crystal, space group, case, measured, theory, atomic volume [Å³ per atom]
Sr2(SO4)2·H2O, "P3121, #152", -, -, r2SCAN+rVV10, 12.9
cesium hydride (CsH), "Fd-3m, #227", -, CsH (Fm-3m): volume = 32.40 Å³/atom (diffraction), DFT (r2SCAN), 31.6
tristrontium silicate (Sr3SiO5), "I4/mcm, #140", -, Sr3SiO5 (P4/ncc): volume = 14.44 Å³/atom (diffraction), DFT-PBE, 14.6
Ir2VGa, "I4/mmm, #139", -, -, DFT (r2SCAN), 13.8
ZrTiCo4, R-3m, -, -, DFT-PBE, 12.9
NaSr2GdTe4, "I4/mmm, #139", -, -, r2SCAN+rVV10, 34.4
NaFe5O8, C2/m, -, -, r2SCAN+U, 10.9
Ni2Be9Si, "R3m, #160", without spin polarization, -, DFT (r2SCAN), 8.3